Task: estimate the DFT-PBEsol result for HfSiO4 [Cmmm].
Answer: D_calc 7.414 g/cm3, mean nearest-neighbour (NN) spacing 1.848 Å, b lattice parameter 6.501 Å and c-axis lattice parameter 2.945 Å
Measurements on HfSiO4 (hafnon, I41/amd) find a density of 6.976 g/cm³ (X-ray).

Q: What does DFT-PBE give for ordered Si0.5Ge0.5 [#164]?
A: The mean atomic volume is 21.9 A^3/atom.

Task: estimate the optB88-vdW result for CrMoN2 [#166] (remark: not the ground state).
Answer: heat of formation -0.70 eV atom⁻¹

Task: estimate the DFT-PBEsol result for ordered Ga0.5Al0.5As [#156].
Answer: D_calc 4.484 g/cm3, mean nearest-neighbour (NN) spacing 2.453 Å, lattice parameter a 4.000 Å, c-axis lattice parameter 6.587 Å and mean distance between the arsenic site and the 4 closest atoms 2.457 Å

Task: estimate the rigid-ion Morse (force field) result for ordered Mg0.5Zn0.5Al2O4 [#216] ((001) biaxial strain, ε = +3.6%).
Answer: strain-induced change in total energy 14.57 meV per atom and average in-plane normal stress (+ tensile, − compressive) 6.643 GPa

Task: estimate the MACE-MPA-0+D3(BJ) (machine-learned potential) result for wurtzite ZnSe [P63mc].
Answer: mean atomic volume 22.9 A^3/atom
As measured, it has a volume of 22.39 Å³/atom (diffraction).

Q: What does PBE+D3(BJ) give for 1T-SnSe2?
A: The shear modulus (VRH average) is 19.64 GPa, the Hill-averaged Young's modulus is 49.51 GPa, the elastic stiffness coefficient c11 is 102.6 GPa, the elastic stiffness coefficient c12 is 28.31 GPa and the elastic stiffness coefficient c13 is 17.99 GPa.

Q: What does DFT-PBEsol give for Fe3Co3Ni2 [#47]?
A: The heat of formation is -0.01 eV atom⁻¹.

Q: What does PBE+D3(BJ) give for Sn2PtS5Se [Cm] (+2% biaxial strain in the (100) plane)?
A: The hole eff. mass (directional harmonic avg.) is 0.509 mₑ, the strain-induced change in total energy is 4.599 meV per atom and the average in-plane normal stress (+ tensile, − compressive) is 1.725 GPa.

Task: estimate the Stillinger-Weber (force field) result for Zn3SSeTe [#156] ((11-20) biaxial strain, ε = -3%).
Answer: strain-induced change in total energy 19.49 meV per atom and average in-plane normal stress (+ tensile, − compressive) -4.350 GPa

Task: estimate the DFT (LDA) result for ordered In0.5Ga0.5As0.5Sb0.5 [#25] (same cell size and shape as InAlAsSb).
Answer: lowest ω_opt(Γ) (< 0 if imaginary) 47.24 1/cm

Task: estimate the DFT-PBEsol result for a sheet of PbSn3O4 (uniaxially strained by +2.4% along a shortest lattice vector, transverse dimensions unchanged) (remark: doubtful).
Answer: IP 4.63 eV

Q: What does DFT (LDA) give for TaCrN2 [#156] (same cell size and shape as TaNbN2)?
A: The N(E) within ~0.2 eV of E_F is 0.622 states/eV per atom, the mean Fermi velocity ⟨v_F⟩ is 2.822 10⁵ m/s, the DOS spin polarization near E_F is 3.20 % and the maximum atom-resolved spin moment is 2.097 μ_B.

Task: estimate the PET-OMAD-S+D3(BJ) (machine-learned potential) result for CuGaCl4 [#10].
Answer: lowest ω_opt(Γ) (< 0 if imaginary) -34.08 1/cm

Task: estimate the DFT-PBE result for Fe3Ni3Si2 [#47] ((100) biaxial strain, ε = +2%).
Answer: maximum distance from Fe to its first-shell neighbors 2.613 Å and perpendicular strain ε_⊥ along the (100) normal -3.192 %

Q: What does DFT-PBE give for PbZrO3 [#99] ((001) biaxial strain, ε = -0.75%)?
A: The mean atomic volume is 14.9 A^3/atom.
When unstrained PbZrO3 (Pbam) is measured, the volume is 14.27 Å³/atom (100 K, diffraction).

Q: What does DFT (LDA) give for CaF2-type CoSi2 (uniaxial [111] strain of +1%)?
A: The lowest ω_opt(Γ) (< 0 if imaginary) is 343.2 1/cm.

Q: What does WC give for AuAg12In3 [#47]?
A: The theoretical E_g is 0.00 eV.

Q: What does DFT-PBE give for ScGa2BN4 [Pm] (on the lattice of ScAl2BN4)?
A: The theoretical E_g is 2.26 eV.

Task: estimate the PET-MAD-S 1.6 (machine-learned potential) result for ordered W0.75Mo0.25Se3 [#75].
Answer: mean atomic volume 28.6 A^3/atom

Task: estimate the rev-vdW-DF2 result for ordered Sn0.5Ge0.5Se0.5Te0.5 [#26] ((100) biaxial strain, ε = -1%) (remark: doubtful: the gap is so narrow that the bands may be inverted).
Answer: electron effective mass 0.17 mₑ

Task: estimate the PBE+SOC result for ordered TaAs0.5P0.5 [#44] (under biaxial strain of -2.25% in the (001) plane, other dimensions fixed) (remark: doubtful).
Answer: N(E) within ~0.2 eV of E_F 0.117 states/eV per atom

Task: estimate the DFT-PBEsol result for Nb2Ru4CuAl3 [#38] (under biaxial strain of +1.6% in the (010) plane, other dimensions fixed).
Answer: N(E) within ~0.2 eV of E_F 0.533 states/eV per atom, strain-induced change in total energy 9.968 meV per atom and average in-plane normal stress (+ tensile, − compressive) 6.938 GPa

Task: estimate the AM05 result for NiO [R-3m] (+3% biaxial strain in the (0001) plane, other dimensions held).
Answer: net magnetic moment μ 0.00 μB per atom